DFT results

We ran DFT-PBE on GaAl2BP4 (Pm) (-1% biaxial strain in the (001) plane) and found that its distance from phosphorus to the furthest atom in its first coordination sphere is 2.426 Å and its ε⊥ (normal to the (001) plane) is 0.823 %. We ran SevenNet-0 (machine-learned potential) on Co2PtRuSi8 (R3m, no. 160) (under biaxial strain of -1% in the (0001) plane) and found that its total energy per atom referenced to zero strain is 0.785 meV atom⁻¹ and its average in-plane stress (tensile positive) is -0.924 GPa. When Fe2Pt3Pd3 (P4mm) is calculated with DFT-PBE, the net magnetization is 1.07 μ_B/atom. We ran r²SCAN+D3(BJ) on Ga4SSe2Te (P3m1, no. 156) and found that its calculated minimum direct band gap is 0.992 eV. When Fe3Ta4O13 (Cm) is calculated with DFT-r2SCAN, the net magnetization is 0.20 μ_B/atom. We ran DFT-PBE on CSi3Ti4 (Fmmm, no. 69) and found that its D(E) averaged from about 0.2 eV below to about 0.2 eV above EF is 0.525 states/eV per atom. When ordered Sb2Te0.5Se0.5 (P-3m1, no. 164) (+1.5% [0001] uniaxial strain) is calculated with DFT-PBEsol, the ⟨ε⊥⟩ is -0.488 %. We ran PBE+U on MnO (I-4m2) and found that its highest spin magnetic moment among all atomic sites is 4.423 μ_B. As measured, MnO (Fm-3m) has an ordered moment of 4.79 μB (for Mn). When ordered In0.5Al0.5N (P3m1, no. 156) is calculated with rSCAN, the volume is 12.9 Å³/atom. We ran DFT-r2SCAN on Pd and found that its polycrystalline shear wave velocity is 1.902 km/s and its θD from elastic constants is 260.0 K. Experimentally, Pd (Fm-3m) has a transverse speed of sound of 1900 m/s (fcc) and a Debye temperature of 274 K (compiled low-temperature limit). We ran PBE0@PBE on Bi2CsF8Rb (P2/m, no. 10) (under biaxial strain of +1% in the (010) plane) (remark: doubtful: the k-points may have missed a band edge, or a crossing of bands) and found that its calculated E_gap is 6.80 eV. When BaO6SnZr2 (Pmm2, no. 25) is calculated with DFT-PBEsol, the volume is 14.5 Å³/atom. When Al2Mg3N4 (C2/c, no. 15) is calculated with DFT-PBEsol, the volume is 10.8 Å³/atom. We ran DFT (LDA) on FeNaO2 (R-3m, no. 166) (in the ferromagnetic phase) and found that its volume is 9.0 Å³/atom. When FeNaO2 (Pna21) is measured, the volume is 13.60 Å³/atom (diffraction). When MnPdRhSn (F-43m, no. 216) (under 15 GPa) is calculated with DFT-PBE, the volume is 14.8 Å³/atom. We ran AM05 on 3R-NbSe2 (R3m) (-1.5% biaxial strain in the (0001) plane) and found that its D(E) averaged from about 0.2 eV below to about 0.2 eV above EF is 0.820 states/eV per atom and its avg. Fermi velocity vF is 2.720 10⁵ m/s.